Calculations on a substitutional nickel impurity at the platinum site (Ni_Pt) (next to 6 Cu, 2 In and 4 Pt) in Cu₂InPt₃ (No. 12) (1 in 18) with DFT-r2SCAN yield a length of lattice vector a of 4.062 angstrom, a unit cell dimension b of 12.11 angstrom, a c lattice constant of 7.123 angstrom, a mean dopant-site bond length (CN = 12) of 2.696 angstrom and a per-atom volume change ΔV/V0 of -0.811 %.
With DFT-r2SCAN, we obtain for LiBeSb (Cmc21) a length of lattice vector a of 4.162 angstrom, a unit cell dimension b of 7.211 angstrom and a c lattice constant of 6.769 angstrom.
With DFT-r2SCAN, we obtain for a substitutional germanium impurity at the silicon site (Ge_Si) in Nb₃Si₂ (No. 127) (1 in 12) a length of lattice vector a of 6.738 angstrom, a c lattice constant of 3.514 angstrom, a mean dopant-site bond length (CN = 9) of 2.662 angstrom and a per-atom volume change ΔV/V0 of 0.445 %.
Calculations on a substitutional bismuth impurity at the cadmium site (Bi_Cd) (site 1 of 2) in ordered Mg₀.₂₅Cd₀.₇₅Te (No. 38) (8.33% Bi) with DFT-r2SCAN yield a length of lattice vector a of 4.634 angstrom, a unit cell dimension b of 9.227 angstrom, a c lattice constant of 13.31 angstrom, a mean dopant-site bond length (CN = 4) of 3.128 angstrom and a per-atom volume change ΔV/V0 of 1.967 %.
Calculations on a substitutional sulfur impurity at the nitrogen site (S_N) (next to 2 Cr) in CrN₃U₂ (No. 71) (16.7% S) with DFT-PBEsol yield a length of lattice vector a of 3.314 angstrom, a unit cell dimension b of 3.837 angstrom, a c lattice constant of 12.34 angstrom, a mean dopant-site bond length (CN = 2) of 2.077 angstrom and a per-atom volume change ΔV/V0 of 8.350 %.
Calculations on a substitutional indium impurity at the titanium site (In_Ti) in ordered Zr₀.₅Ti₀.₅Se₂ (No. 10) (1 in 4) with r2SCAN+D3(BJ) yield a length of lattice vector a of 6.057 angstrom, a unit cell dimension b of 3.720 angstrom, a c lattice constant of 6.406 angstrom, a mean dopant-site bond length (CN = 6) of 2.750 angstrom and a per-atom volume change ΔV/V0 of 1.520 %.
With DFT-r2SCAN, we obtain for a substitutional beryllium impurity at the platinum site (Be_Pt) in fluorite-type PtSn₂ (No. 225) (1 in 8) a length of lattice vector a of 6.472 angstrom, a mean dopant-site bond length (CN = 8) of 2.762 angstrom and a per-atom volume change ΔV/V0 of -0.395 %.
With DFT-PBEsol, we obtain for F₆TaTl (No. 225) a length of lattice vector a of 9.406 angstrom.
Calculations on NiO₃Sn (No. 148) with DFT-r2SCAN yield a length of lattice vector a of 5.258 angstrom, a c lattice constant of 13.94 angstrom, a mass per unit volume of 6.728 g/cm³, a ⟨dNN⟩ of 2.040 angstrom and a shortest interatomic distance d_min of 2.036 angstrom.
With r2SCAN+rVV10, we obtain for CrPS₄ (No. 12) a length of lattice vector a of 10.88 angstrom, a unit cell dimension b of 7.267 angstrom and a c lattice constant of 6.150 angstrom. In experiments on it, a = 10.857, b = 7.248, c = 6.142 Å (powder X-ray diffraction, on the paper's own axes).
Calculations on a substitutional silver impurity at the tin site (Ag_Sn) in hexagonal SnTi₃ (8.33% Ag) with DFT-r2SCAN yield a length of lattice vector a of 5.875 angstrom, a c lattice constant of 4.754 angstrom, a mean dopant-site bond length (CN = 12) of 2.922 angstrom and a per-atom volume change ΔV/V0 of -0.385 %.
With DFT-r2SCAN, we obtain for Nb5W4Mo (P4/mmm) a length of lattice vector a of 3.223 angstrom, a c lattice constant of 16.17 angstrom, a mass per unit volume of 12.81 g/cm³, a ⟨dNN⟩ of 2.792 angstrom and a shortest interatomic distance d_min of 2.788 angstrom.
Calculations on Mo2RhCo (P4/mmm) with DFT-r2SCAN yield a length of lattice vector a of 3.780 angstrom and a c lattice constant of 3.813 angstrom.
With DFT-r2SCAN, we obtain for MoRu2Si (P4/mmm) a length of lattice vector a of 2.860 angstrom, a c lattice constant of 6.563 angstrom, a mass per unit volume of 10.09 g/cm³, a ⟨dNN⟩ of 2.543 angstrom and a shortest interatomic distance d_min of 2.478 angstrom.
Calculations on a substitutional arsenic impurity at the antimony site (As_Sb) in B₂BaO₇Sb₂ (No. 155) (1 in 8) with DFT-r2SCAN yield a length of lattice vector a of 5.078 angstrom, a c lattice constant of 22.02 angstrom, a mean dopant-site bond length (CN = 3) of 1.778 angstrom and a per-atom volume change ΔV/V0 of -1.009 %.
With DFT-PBEsol, we obtain for a slab cut parallel to the (100) plane of Ag₂LaZn₂ (about 8 Å thick (on the ordered crystal's own axes)) a length of lattice vector a of 4.262 angstrom, a unit cell dimension b of 11.05 angstrom, a ⟨dNN⟩ of 2.659 angstrom and a vertical distance between the top and bottom atoms of 6.506 angstrom.